Calculations on In2GaAlSb4 (space group Pmm2, No. 25) with GGA-PBE yield a unit-cell parameter a of 4.546 angstrom, a unit-cell parameter b of 9.089 angstrom, a lattice constant c of 6.434 angstrom, a density ρ of 5.081 g/cm3 and an average nearest-neighbor distance of 2.753 angstrom.
With optB88-vdW, we obtain for SnSiO4 (space group C2221, No. 20) a reciprocal of the direction-averaged inverse hole effective mass of 3.479 m0.
Calculations on 2H-CuGaO2 (space group P63/mmc, No. 194) with r²SCAN+D3(BJ) (remark: doubtful: it includes the strain energy of another functional's geometry) yield an energy per atom referenced to the orthorhombic Cmmm polymorph (form 1) of -267.2 meV per atom.
Calculations on AgGaSeTe (space group P4mm, No. 99) (on the lattice of InGaSeTe) with GGA-PBEsol yield a mean Fermi speed of 5.728 10⁵ m/s.
Calculations on CaBAs (space group C2/m, No. 12) (-1.2% biaxial strain in the (001) plane) with GGA-PBEsol yield a mean density of states in a window of roughly ±0.2 eV centred on EF of 0.713 states/eV per atom, an E(ε) − E(0) of 1.861 meV per atom and a mean in-plane stress (negative in compression) of -1.159 GPa.
With optB86b-vdW, we obtain for ScInO3 (space group C2/m) (on the lattice of GaInO3) a me* of 0.45 m0.
Calculations on Pt2Si (space group I4/mmm) (+1% biaxial strain in the (001) plane, other dimensions held) with GGA-PBEsol yield an average nearest-neighbor distance of 2.479 angstrom, a shortest Pt–neighbor distance in the first coordination shell of 2.479 angstrom and a longest center-to-vertex distance in the Pt coordination polyhedron of 2.972 angstrom.
Calculations on ZnSiN2 (space group R3m, No. 160) with GGA-PBE (remark: without LO-TO splitting) yield a maximum zone-center phonon frequency (no LO-TO splitting) of 985 cm-1.
Calculations on Pb2SSe (space group R3m, No. 160) with GGA-PBE yield a ΔEf of -0.4 eV per atom.
With PET-OMAD-S (machine-learned potential), we obtain for GaAlN2 (space group Cm) a ΔEf of -1.0 eV per atom.
Calculations on InTe (space group Pnnm, No. 58) with MACE-MPA-0 (machine-learned potential) (remark: doubtful: it relaxed to a cell whose proportions differ from the given one's by over 8%) yield an incompressibility of 19 GPa. Experiment gives InTe (I4/mcm) a bulk modulus of 28.7 GPa (high-pressure diffraction).
Calculations on Li6NbAsO8 (space group P2, No. 3) (+1% uniaxial strain along [010]) with GGA-PBEsol yield a me* of 1.38 m0.
With GGA-PBE, we obtain for Al4SbAs3 (space group P-43m, No. 215) a wavenumber of the lowest-lying optical phonon at the Brillouin zone centre (negative if imaginary) of 82.32 cm-1.
With DFT-LDA, we obtain for Sb2WO6 (space group Aea2) (-3% biaxial strain in the (001) plane) a mean atomic volume of 13 Å3/atom. When unstrained Sb2WO6 (P-1) is measured, the volume is 14.04 Å³/atom (295 K, diffraction).
Calculations on BaSrZr2O6 (space group Amm2, No. 38) with rigid-ion Morse (force field) (remark: doubtful; without LO-TO splitting) yield a maximum zone-center phonon frequency (no LO-TO splitting) of 871 cm-1.
Calculations on V4Pd2AlBi (space group Cm, No. 8) with GGA-PBEsol yield a mean atomic volume of 15 Å3/atom.
Calculations on SiGe (space group Pmma, No. 51) (at 6 GPa) with GFN1-xTB (tight binding) yield a mean atomic volume of 22 Å3/atom.
Calculations on Y2ScInN4 (space group R-3m, No. 166) with DFT-LDA (remark: without LO-TO splitting) yield a maximum zone-center phonon frequency (no LO-TO splitting) of 594 cm-1.
With HSE, we obtain for a sheet of SbInSeTe2 (remark: doubtful) a valence band maximum below the vacuum level of 5.1 eV.
With SCAN, we obtain for La2FeAlO6 (space group P4/mmm, No. 123) (at 8 GPa) (remark: doubtful) a largest on-site spin moment of 3.586 Bohr magnetons.
Calculations on CaCO3 (space group Pnma, No. 62) (+2.4% biaxial strain in the (001) plane) with r²SCAN yield an E(ε) − E(0) of 3.654 meV per atom and a mean in-plane stress (negative in compression) of 2.077 GPa.
With GGA-PBEsol, we obtain for InAlO3 (space group R-3c, No. 167) a reciprocal of the direction-averaged inverse hole effective mass of 1.738 m0.
With GGA-PBEsol, we obtain for Y2MgSe4 (space group P3m1, No. 156) (at 1.5 GPa) a calculated bandgap of 0.2 eV.
With GGA-PBEsol, we obtain for C40 VSi2 a mean density of states in a window of roughly ±0.2 eV centred on EF of 0.566 states/eV per atom.
With PET-OMat-S (machine-learned potential), we obtain for RuNiCu3 (space group I4mm, No. 107) (-2.4% biaxial strain in the (110) plane, other dimensions held) an E(ε) − E(0) of 17.84 meV per atom and a mean in-plane stress (negative in compression) of -10.51 GPa.
Calculations on WMoSe2Te2 (space group P3m1) (+6.75% shear strain between [11-20] and [0001]) with PBE+D3(BJ) yield an average nearest-neighbor distance of 2.593 angstrom, a shortest Se–neighbor distance in the first coordination shell of 2.532 angstrom and a longest center-to-vertex distance in the Se coordination polyhedron of 2.551 angstrom.
With GGA-PBEsol, we obtain for TiSiC2 (space group R3m, No. 160) (+3.6% uniaxial strain along [0001]) a mean transverse normal strain of -0.701 %.
With GGA-PBEsol, we obtain for tetragonal BaTiO3 (space group P4mm) (+0.5% uniaxial strain along [001]) a wavenumber of the lowest-lying optical phonon at the Brillouin zone centre (negative if imaginary) of -104.5 cm-1.
Calculations on TiMoGe2 (space group P-6m2, No. 187) with optB88-vdW yield a mean density of states in a window of roughly ±0.2 eV centred on EF of 0.642 states/eV per atom and a mean Fermi speed of 3.422 10⁵ m/s.
Calculations on Pb2GaNbO6 (space group P4/mmm, No. 123) with GGA-PBE (remark: doubtful) yield a me* of 0.43 m0.
Calculations on Cs2PbF6 (space group Fm-3m, No. 225) (at 2 GPa) with r²SCAN yield a mean atomic volume of 20 Å3/atom.
Calculations on MgZnO2 (space group P3m1, No. 156) (-0.8% biaxial strain in the (0001) plane) with HSE06+D4 yield a calculated Eg^dir of 3.076 eV. As measured, MgZnO2 (alloy, P63mc) has a band gap of 4.5 eV (film).